{"formula": "trigonal Ag3ClBr2", "sg": "P-3m1, #164", "xc": "RPBE", "effective mass of electrons [m_0]": 0.24}
{"formula": "WTiO4", "sg": "Pmn21", "case": "at 8 GPa", "xc": "DFT (r2SCAN)", "average volume per atom [A^3/atom]": 10.5}
{"formula": "orthorhombic Ni2PtFe", "sg": "Pmm2, #25", "case": "-0.75% uniaxial deformation along [100]", "xc": "DFT (PBEsol)", "calculated band gap [eV]": 0.00}
{"formula": "high quartz (SiO2)", "case": "under biaxial strain of +2% in the (11-20) plane", "xc": "r2SCAN+D4", "calculated E_g^dir [eV]": 6.314, "lab value": "unstrained SiO2 (P42/mnm): optical gap = 8.75 eV (single crystal, 290 K, optical absorption threshold)"}
{"formula": "rhombohedral AgLiCl2", "sg": "R-3m, #166", "case": "-2% uniaxial deformation along [0001]", "xc": "DFT (r2SCAN)", "effective mass of electrons [m_0]": 0.41}
{"formula": "tetragonal WO2", "sg": "P4_2/mnm, #136", "case": "in the unit cell of RuO2", "xc": "WC", "mean density of states in a window of roughly ±0.2 eV centred on E_F [states/eV per atom]": 0.763}
{"formula": "MnPtTe2", "sg": "Pmma", "case": "-1% uniaxial strain along [100]", "xc": "hybrid DFT (HSE06)", "magnetic moment [Bohr magnetons per atom]": 0.94}
{"formula": "monoclinic SbNb2AsO10", "sg": "Pm, #6", "case": "under biaxial strain of +1.2% in the (001) plane", "xc": "DFT (PBE)", "average volume per atom [A^3/atom]": 13.8}
{"formula": "orthorhombic VNCl", "sg": "Cmmm, #65", "case": "at a pressure of 4 GPa", "xc": "DFT (PBE)", "mean density of states in a window of roughly ±0.2 eV centred on E_F [states/eV per atom]": 0.358, "spin polarization near the Fermi level [%]": 59.57, "maximum spin magnetic moment on a single atom [μB]": 0.710}
{"formula": "tetragonal GeSi2", "sg": "I-4m2, #119", "case": "-1% uniaxial deformation along [001]", "xc": "DFT (PBE)", "a [angstrom]": 3.940, "c [angstrom]": 16.46, "theoretical density [g/cc]": 3.347, "avg. NN distance r_NN [angstrom]": 2.394, "min. Si–1NN distance [angstrom]": 2.377, "longest center-to-vertex distance in the Si coordination polyhedron [angstrom]": 2.415}
{"formula": "Cu", "sg": "Fm-3m", "case": "+1% uniaxial strain along [111]", "xc": "PET-OMat-S (machine-learned potential)", "average volume per atom [A^3/atom]": 11.8, "lab value": "unstrained Cu (Fm-3m): volume = 11.81 Å³/atom (diffraction)"}
{"formula": "monoclinic CuLiO2", "sg": "C2/m, #12", "case": "at a pressure of 10 GPa", "xc": "DFT (PBEsol)", "lowest zone-center optical phonon frequency (negative if imaginary) [cm⁻¹]": 212.0}
{"formula": "tetragonal ZnCd2SSe2", "sg": "I-4m2, #119", "xc": "DFT (PBE)", "effective mass of electrons [m_0]": 0.08}
{"formula": "orthorhombic ordered Sc0.5In0.5N", "sg": "Pmn2_1, #31", "case": "+2.4% uniaxial deformation along [001]", "xc": "MACE-MPA-0 (machine-learned potential)", "average volume per atom [A^3/atom]": 15.5}
{"formula": "cubic TaBaSbO6", "sg": "F-43m, #216", "xc": "DFT (PBE)", "E_form [eV/atom]": -2.27}
{"formula": "gamma-TeO2", "xc": "PBE0@PBE", "calculated E_g^dir [eV]": 5.072, "lab value": "TeO2 (alpha-TeO2 (paratellurite), P41212): smallest direct gap = 3.79 eV (powder, diffuse reflectance spectroscopy)"}